DFT results

With GGA-PBEsol, we obtain for a neutral vacant Bi site (Vac_Bi) (3-fold site) in FeBi2LaO6 [R3] (30-site supercell) a theoretical maximum gap around the Fermi energy of 0.370 eV and a theoretical E_LUMO − E_HOMO of 0.000 eV.
With r2SCAN meta-GGA, we obtain for RuWO4(001) [P-42_1m] (11.3 Å thick film) a specific surface energy of 1.78 J/m^2.
Calculations on a S substitutional on N (S_N) in InCa2N [P2_1/m] (1-in-8 replacement) with GGA-PBE yield a density of states within about 0.4 eV of the Fermi energy of 0.257 states/eV per atom.
Calculations on AlRe2B2(110) [Cmmm] (8.8 Å thick film) with r2SCAN meta-GGA yield a specific surface energy of 3.01 J/m^2.
With AM05, we obtain for neutral antisite Al on the In sublattice (Al_In) in Al2GaInN4 [Pm] (32-atom cell, μi = μi(pure element)) (remark: doubtful: it includes the strain energy of another functional's geometry) an energy of formation of -3.23 eV.
In the lab, CuAl (η, C2/m) shows a density of 5.31 g/cm³. Calculations on CuAl [R-3m] with GGA-PBEsol yield a lattice parameter a of 2.756 Å, a unit-cell edge length c of 12.23 Å, a D_calc of 5.607 g/cm3, an avg. NN distance rNN of 2.586 Å and a smallest interatomic separation of 2.586 Å.
Calculations on a Sb substitutional on S (Sb_S) (next to 3 Cr) in CrWS2Se2 [P3m1] (-2% biaxial strain in the (0001) plane, 1/8 doping) with PBE+D3(BJ) yield a lattice parameter a of 3.097 Å, a unit-cell edge length c of 12.60 Å, an average nearest-neighbor distance at the 3-coordinate dopant site of 2.647 Å and a change in average atomic volume of 1.570 %.
When AlP (F-43m) is measured, the bulk modulus is 95 GPa. With GFN1-xTB (tight binding), we obtain for rock-salt aluminum phosphide an incompressibility of 88 GPa.
With r2SCAN meta-GGA, we obtain for AlRe2Y2Sb(010) [Amm2] (4.2 Å thick film) a specific surface energy of 1.57 J/m^2.
Calculations on a neutral Cu-on-Se antisite (next to 1 Cu and 3 In) in CuIn5Se8 [F-43m] (28-atom cell, from the pure elements) with r²SCAN+D3(BJ)-ATM yield an energy of formation of 3.41 eV.
With GGA-PBEsol, we obtain for AlGa2As3 [P3m1] a volume per atom of 23.0 Å³/atom.
Measurements on Hf (P63/mmc) find a volume of 22.38 Å³/atom (diffraction). With DFT-LDA, we obtain for Hf (hafnium) [P6/mmm] a volume per atom of 20.7 Å³/atom.
Calculations on a neutral vacant Hf site (Vac_Hf) in MoHfN2 [P3m1] (36-site supercell) with r2SCAN meta-GGA yield an average nearest-neighbor outward relaxation at the defect site of 0.060 Å and a maximum host-atom displacement of 0.071 Å.
With GGA-PBEsol, we obtain for ordered GaP0.5As0.5(11-20) [P3m1] (5.9 Å thick film) an ionization potential of 5.47 eV.
Calculations on CuNi2Ir(110) [Pmmm] (8.5 Å thick film) with GGA-PBE (remark: doubtful) yield a magnetic moment of 0.35 μ_B/atom.
Calculations on the (100) surface of Ni2InSb [Pmn21] (3.8 Å film) with GGA-PBEsol yield a work function Φ of 4.33 eV.